SCAN gives K$_{2}$TiBr$_{4}$I$_{2}$ (C2/m) a calculated smallest direct gap of 1.567 eV.
HSE06+D3 predicts that Ga$_{8}$TeSe$_{4}$S$_{3}$ (P3m1) (at 1 GPa) has a calculated smallest direct gap of 1.135 eV.
In the lab, Bi2O3 (β, tetragonal, P-421c) shows a band gap of 2.58 eV. DD-RSH-CAM predicts that ε-Bi$_{2}$O$_{3}$ (Pccn) has a calculated smallest direct gap of 3.792 eV and a median energy of the optical transitions of 7.636 eV.
HSE06+D3 predicts that W$_{3}$Se$_{3}$S$_{2}$Te (Cm) (shear strain of +2.25% between the [100] and [010] directions) has a calculated smallest direct gap of 1.836 eV, a median energy of the optical transitions of 5.117 eV, an energy relative to the unstrained cell of 2.780 meV/atom and a shear stress of 1.950 GPa.
r2SCAN+D3(BJ) predicts that C$_{7}$H$_{7}$ClO$_{4}$ (P$\bar{1}$) (at 1 GPa) has a calculated smallest direct gap of 2.978 eV.
As measured, BiNbO4 (P-1) has an optical gap of 3.36 eV (at an unstated temperature, by diffuse reflectance, on a polycrystal). LAK predicts that BiNbO4 (Cmc21) has a calculated smallest direct gap of 3.280 eV.
LDA predicts that C$_{16}$H$_{4}$Cl$_{4}$N$_{4}$ (P$\bar{1}$) (at 4 GPa) has a calculated smallest direct gap of 1.427 eV.
HSE06 predicts that YBO$_{2}$Se (Cmc2$_{1}$) (+2.4% strain applied along the [010] axis) has a calculated smallest direct gap of 3.876 eV, an energy relative to the unstrained cell of 1.927 meV/atom and a uniaxial stress, positive in tension of 1.472 GPa.
In the lab, SrNbNO2 (perovskite, I4/mcm) at ambient pressure shows a band gap of 1.8 eV (powder, UV-vis diffuse reflectance spectroscopy). PBEsol gives SrNbNO$_{2}$ (Ima2) (at 10 GPa) a calculated smallest direct gap of 1.145 eV.
r2SCANh predicts that Pb$_{2}$SnZnS$_{4}$ (Pm) (at 8 GPa) has a calculated smallest direct gap of 1.835 eV.
HLE16 gives LiCuZnHfS$_{4}$ (P222) (+2% strain applied along the [010] axis) a calculated smallest direct gap of 2.021 eV.
HSEsol predicts that an atomically thin sheet of ZnCl$_{2}$ has a calculated smallest direct gap of 6.206 eV.